Task: estimate the SCAN result for L12 PtPd3 (Pm-3m) (-1% biaxial strain in the (001) plane).
Answer: average DOS within approximately ±0.2 eV of the Fermi level 1.710 states/eV per atom, energy difference ΔE with respect to the unstrained lattice 1.461 meV/atom and mean in-plane normal stress in the tension-positive convention -1.898 GPa

Task: estimate the optB88-vdW result for TaMoSi2C4 (P3m1, no. 156) (at 4 GPa).
Answer: average DOS within approximately ±0.2 eV of the Fermi level 0.434 states/eV per atom

Q: What does AM05 give for Ti2AgAl3 (Cmmm, no. 65) (+1.5% biaxial strain in the (010) plane, other dimensions held)?
A: The average DOS within approximately ±0.2 eV of the Fermi level is 0.524 states/eV per atom.

Q: What does PBEsol give for TaCoGe (P4/nmm, no. 129)?
A: The average DOS within approximately ±0.2 eV of the Fermi level is 0.425 states/eV per atom.

Task: estimate the HISS+SOC result for Hf3CN2 (P-3m1).
Answer: average DOS within approximately ±0.2 eV of the Fermi level 0.214 states/eV per atom

Q: What does r2SCAN+rVV10 give for NiSi2 (Fm-3m) (+2% biaxial strain in the (001) plane)?
A: The average DOS within approximately ±0.2 eV of the Fermi level is 0.273 states/eV per atom, the Fermi velocity averaged over the Fermi surface is 6.566 10⁵ m/s, the Drude ħω_p (rms average over x, y and z) is 5.398 eV, the intraband plasma frequency ω_p (E ∥ ab) is 5.538 eV, the ħω_p,c is 5.106 eV and the direction-averaged ρλ is 13.81 10⁻¹⁶ Ω m².
Measurements on unstrained NiSi2 (Fm-3m) find a plasma energy of 4.6 eV (Drude fit to optical constants). Measurements on unstrained NiSi2 (Fm-3m) find a plasma energy of 4.6 eV.

Task: estimate the SCAN result for Ba3MgO (Pm-3m) (+2% biaxial strain in the (001) plane).
Answer: average DOS within approximately ±0.2 eV of the Fermi level 0.879 states/eV per atom, energy difference ΔE with respect to the unstrained lattice 1.198 meV/atom and mean in-plane normal stress in the tension-positive convention 0.424 GPa

Task: estimate the r2SCAN+rVV10 result for HfTi2 (P-62m, no. 189).
Answer: average DOS within approximately ±0.2 eV of the Fermi level 0.818 states/eV per atom